CaTi2O5 (Pmmn) by GFN1-xTB (tight binding) (remark: doubtful: it relaxed to a cell whose proportions differ from the given one's by over 8%) -> effective mass of electrons 2.24 m_e
orthorhombic B2AlAs3 (#44) by vdW-DF -> average volume per atom 17.7 Å³/atom
tetragonal InH2F (#123) by DFT (PBE) -> average volume per atom 15.7 Å³/atom
orthorhombic tantalum niobium phosphide (TaNbP2) (#44) by SevenNet-0 (machine-learned potential) -> enthalpy of formation -0.93 eV/atom
Ga2AlAs3 (Imm2), +1.6% uniaxial strain along [010] by GFN1-xTB (tight binding) -> ΔE vs. the undeformed cell 1.364 meV atom⁻¹, uniaxial normal stress (compression negative) 1.146 GPa
orthorhombic intermetallic TiMo (#65) by PBEsol+SOC -> DOS near EF (about ±0.2 eV) 1.208 states/eV per atom, average electron speed at the Fermi level 4.382 10⁵ m/s
HfSe2, sheet, on the lattice of HfS2 by hybrid DFT (HSE06) -> EA 4.90 eV
rutile SnO2 (P42/mnm), +1.5% biaxial strain in the (001) plane by DFT-LDA -> harmonic mean of the directional hole effective masses 1.369 m_e, ΔE vs. the undeformed cell 5.023 meV atom⁻¹, mean in-plane stress σ∥ (positive = tensile) 4.544 GPa
orthorhombic barium strontium titanium oxide (Ba2SrTi3O9) (#25), +2% axial strain along [010] at fixed cross-section by PBE0 -> calculated lowest direct bandgap 4.497 eV
zinc-blende tantalum(IV) carbide by PET-MAD-S 1.6 (machine-learned potential) (remark: without LO-TO splitting) -> top zone-centre optical mode 639 cm^-1
cubic zirconium(IV) oxide (#225) by rSCAN -> calculated VBM–CBM gap 3.81 eV [expt.: band gap 5.8 eV (cubic fluorite, indirect)]
Sn4S5Se3 (Cm), Cm order with 54% unlike pairs by PBE+D3(BJ) -> relative energy vs. the Cm ordering with 33% heteroatomic pairs -3.890 meV atom⁻¹
cubic RbI (rubidium iodide) (#221), in the unit cell of CsI by HSEsol -> calculated VBM–CBM gap 3.94 eV [expt.: unstrained RbI (phase not stated): band gap 6.26 eV (10 K)]
rhombohedral lanthanum nickel silicide (LaNi2Si) (#166) by DFT (PBEsol) -> DOS near EF (about ±0.2 eV) 0.715 states/eV per atom, average electron speed at the Fermi level 4.206 10⁵ m/s
rhombohedral TeSO6 (#148), pressure: 4.5 GPa by DFT-LDA -> calculated VBM–CBM gap 1.82 eV
monoclinic tin magnesium oxide (SnMgO2) (#11), (001) plane strained biaxially by -0.5% by DFT (PBEsol) -> a 4.954 Å, lattice constant b 3.498 Å, lattice constant c 7.478 Å, calculated density 4.602 g cm⁻³, ⟨dNN⟩ 2.035 Å, min. Sn–1NN distance 2.136 Å
tetragonal TaSi4Ge5 (#119) by GFN1-xTB (tight binding) -> bulk modulus B 78 GPa
monoclinic Ti4GeCSn2 (#6) by DFT (PBEsol) (remark: without LO-TO splitting) -> top zone-centre optical mode 606 cm^-1
rhombohedral potassium lithium niobium oxide (KLiNb2O6) (#155), pressure: 16 GPa by DFT (PBEsol) -> effective mass of electrons 0.51 m_e
CaPbSn2O6 (P4/mmm) by DFT-LDA -> enthalpy of formation -2.13 eV/atom
monoclinic gallium aluminum nitride (GaAlN2) (#8) by BLYP -> calculated VBM–CBM gap 2.93 eV
tetragonal intermetallic Pt2CuAl (#123), under uniaxial strain of +1.5% in the [110] direction by PET-OMAD-S (machine-learned potential) -> average volume per atom 13.7 Å³/atom
ferroelectric lithium metaniobate (#161) by DFT-LDA -> average volume per atom 10.2 Å³/atom [expt.: volume 10.61 Å³/atom (293 K, diffraction)]
tetragonal zirconium hafnium carbide (Zr2HfC3) (#139) by WC -> calculated VBM–CBM gap 0.00 eV
monoclinic Sn2GeSiO8 (#12) by rigid-ion Morse (force field) -> bulk modulus B 253 GPa
rhombohedral Eu2OSe (#166) by DFT (PBE) -> average electron speed at the Fermi level 1.330 10⁵ m/s, largest local magnetic moment (spin contribution) 6.587 μ_B
rhombohedral GaBAsSb (#160) by PET-OMAD-S (machine-learned potential) -> elastic stiffness constant C44 41.89 GPa, νH 0.245, hardness (Vickers, empirical estimate) 7.338 GPa, vL (polycrystal) 5.024 km/s, transverse sound velocity vt of the polycrystalline aggregate 2.920 km/s, θD^el 354.2 K
CdSnO3 (R32), -3% biaxial strain in the (0001) plane by DFT (r2SCAN) -> calculated VBM–CBM gap 1.26 eV [expt.: unstrained CdSnO3 (Pnma): band gap 3.0 eV (powder)]
rhombohedral yttrium indium nitride (YInN2) (#166) by DFT (PBE) -> effective mass of electrons 0.16 m_e
monoclinic magnesium zinc oxide (MgZnO2) (#8), ordered, space group Cm, 50% unlike pairs by rigid-ion Morse (force field) -> relative energy vs. the Cm ordering with 56% heteroatomic pairs 0.289 meV atom⁻¹
ZnSnS2 (P4mm) by DFT-LDA -> average volume per atom 20.7 Å³/atom
monoclinic intermetallic IrCoCu4Al6 (#10) by DFT (PBEsol) -> calculated density 6.824 g cm⁻³, ⟨dNN⟩ 2.476 Å, a 4.907 Å, lattice constant b 4.698 Å, lattice constant c 7.046 Å, lattice angle β of the conventional cell 91.56 degrees